crystal; space group; case; method; remark; result; observed
tetragonal Li₄AsH; I4₁/a; -; PET-MAD-S 1.6 (machine-learned potential); -; lowest optical-branch frequency at the BZ center (negative for an imaginary mode) 98.13 cm⁻¹; -
cobalt(II) chloride; -; ultrathin sheet, uniaxial strain εxx = +1.5%, x ∥ shortest lattice vector; PBEsol; -; net magnetization 1.00 μB/atom; -
trigonal Ge₂Si₉C; P3m1; biaxial ε∥ = +1.6%, (0001) plane; PBEsol; -; "electronic DOS in a window of about ±0.4 eV centered on the Fermi energy 0.087 states/eV per atom; strain energy 6.136 meV per atom; mean in-plane stress σ∥ (positive = tensile) 3.254 GPa"; -
orthorhombic Ga₄PAs₃; Amm2; -; PBE; -; d_max from P to its first coordination shell 2.431 Å; -
Sr2SnZrO6; I4/m; -; PBEsol; doubtful; directionally averaged hole effective mass (harmonic mean) 2.381 mₑ; -
rhombohedral CuCrNI; R3m; pressurized to 1 GPa; rev-vdW-DF2; not the ground state; net magnetization 0.80 μB/atom; -
orthorhombic CdHgTe₂; Pmn2₁; -; PBE; -; volume per atom 36.6 A^3/atom; -
trigonal AlYO₃; P3m1; biaxial ε∥ = +2%, (0001) plane; PBEsol; without LO-TO splitting; highest phonon wavenumber at q = 0 (without LO–TO splitting) 723 cm⁻¹; -
hexagonal K₅AgSe₃; P6̄2m; -; revPBE+D3(BJ); -; ΔEf -0.84 eV atom⁻¹; -
tetragonal lead(II) oxide; P4/nmm; -; LDA; -; computed band gap 1.49 eV; band gap 1.9 eV (tetragonal alpha-PbO, optical measurement)
WGePbO6; P2; at 2 GPa; PBEsol; -; "unit-cell parameter a 5.938 Å; lattice constant b 4.624 Å; c-axis length 5.901 Å; volumetric mass density 5.971 g/cm^3; avg. NN distance rNN 1.795 Å; d_min(O–first shell) 1.689 Å"; -
BaPbSn2O6; P4/mmm; -; MACE-MPA-0 (machine-learned potential); -; lowest optical-branch frequency at the BZ center (negative for an imaginary mode) -93.56 cm⁻¹; -
trigonal TaW₃S₇Se; P3m1; -; GFN1-xTB (tight binding); -; "elastic tensor component C33 88.46 GPa; elastic tensor component C44 6.88 GPa; Hill-averaged Poisson ratio 0.294"; -
monoclinic CuNbO₃; C2/m; -; PBE; -; relative energy E_rel (reference: R3̄c structure) -53.32 meV per atom; -
orthorhombic Ga₄PAs₂Sb; Pmm2; -; PBE; -; lowest optical-branch frequency at the BZ center (negative for an imaginary mode) 56.31 cm⁻¹; -
tetragonal Rb₃NbO₈; I4̄2m; biaxial ε∥ = -1%, (100) plane; PBE; doubtful; directionally averaged hole effective mass (harmonic mean) 4.535 mₑ; -